DFT results

Within r2SCAN, MoHfCN (P-6) (at 8 GPa) is found to have a volume of 12 Å³ per atom. Within PBEsol, MoWN2 (Pmm2) (-2.4% uniaxial strain along [001]) is found to have a volume of 10 Å³ per atom. Within PBE, Sc2ZnO4 (Fd-3m) is found to have a volume of 12 Å³ per atom. Within MACE-MPA-0+D3(BJ) (machine-learned potential), ZnPb3S4 (R-3m) is found to have a volume of 23 Å³ per atom. Ga2SeS (P-6m2) (-0.5% biaxial strain in the (0001) plane) was studied in PBE+D3(BJ), where its volume equals 23 Å³ per atom. BiSbTe3 (Cm) was studied in r²SCAN+D3(BJ), where its volume equals 34 Å³ per atom. Within LDA, TiNbC2 (P63mc) is found to have a volume of 12 Å³ per atom. Within Stillinger-Weber (force field), Hg2Cd2S3Se (P3m1) (-1% biaxial strain in the (10-10) plane) is found to have a volume of 25 Å³ per atom. Within PBE+D3(BJ), Mo2TeS3 (Cm) (+3% uniaxial strain along [001]) is found to have a volume of 19 Å³ per atom. Within PBE, Pt (platinum) is found to have a volume of 16 Å³ per atom. Measurements on it find a volume of 15.08 Å³/atom (diffraction). Within r2SCAN, Pd (Fm-3m) is found to have a volume of 15 Å³ per atom. In the lab, Pd (Fm-3m) shows a volume of 14.75 Å³/atom (diffraction). Ge5SSeTe3 (Cm) (+3% uniaxial strain along [010]) was studied in r2SCAN, where its volume equals 26 Å³ per atom. HgO (P3221) (-0.75% biaxial strain in the (0001) plane) was studied in LDA, where its volume equals 15 Å³ per atom. Experiment gives unstrained HgO (Imm2) a volume of 16.13 Å³/atom (diffraction). Within MACE-MPA-0 (machine-learned potential), Se (elemental selenium) (C2/m) (at 3 GPa) (remark: doubtful: it relaxed to a cell whose proportions differ from the given one's by over 8%) is found to have a volume of 22 Å³ per atom. Experiment gives Se (P21/c) at ambient pressure a volume of 29.25 Å³/atom (150 K, diffraction). Cd2SSe (P-4m2) (-3.6% biaxial strain in the (001) plane) was studied in PET-OMAD-S (machine-learned potential), where its volume equals 26 Å³ per atom. Within SevenNet-0 (machine-learned potential), TaLi2SbO6 (R-3) is found to have a volume of 11 Å³ per atom. Within MACE-MPA-0 (machine-learned potential), Ti2ZrN3 (Immm) is found to have a volume of 11 Å³ per atom. TiHfSi4 (Amm2) (-1% uniaxial strain along [100]) was studied in PBEsol, where its volume equals 15 Å³ per atom. TaTiSi2 (R-3m) was studied in PET-MAD-S 1.6 (machine-learned potential), where its volume equals 16 Å³ per atom. Within r²SCAN+D3(BJ), SnZrSSe3 (P3m1) (-2.4% biaxial strain in the (0001) plane) is found to have a volume of 24 Å³ per atom. Pb2SSe (P4/mmm) (+3% uniaxial strain along [001]) was studied in TPSS, where its volume equals 29 Å³ per atom. Fe2RuBiO6 (R3) was studied in PBE, where its volume equals 12 Å³ per atom. Within PBEsol, BiLiSe2 (P4mm) is found to have a volume of 24 Å³ per atom. Within PBEsol, Co2PtNi (Cmmm) is found to have a volume of 12 Å³ per atom. α-calcium dihydride was studied in vdW-DF-C09, where its volume equals 11 Å³ per atom. In the lab, it shows a volume of 11.98 Å³/atom (diffraction). NbTlGe2 (P63mc) was studied in PBE, where its volume equals 22 Å³ per atom. Within PET-MAD-S 1.6 (machine-learned potential), PtNiGeSi (Pmc21) (+1% uniaxial strain along [001]) is found to have a volume of 14 Å³ per atom. MnCo (P-6m2) (+1.5% uniaxial strain along [0001]) was studied in PET-MAD-S 1.6 (machine-learned potential), where its volume equals 10 Å³ per atom. AlAgPtRu2 (I4mm) (+3% uniaxial strain along [110]) was studied in PBEsol, where its volume equals 14 Å³ per atom. Within PBE, Pb2BiLiO6 (P4/mmm) is found to have a volume of 15 Å³ per atom. Within MACE-MPA-0 (machine-learned potential), TaNbIr2 (P4/mmm) (+1.6% biaxial strain in the (001) plane) is found to have a volume of 17 Å³ per atom. Within rigid-ion Morse (force field), Sr2BaGe3O9 (P4/mmm) (+3% biaxial strain in the (110) plane) is found to have a volume of 12 Å³ per atom.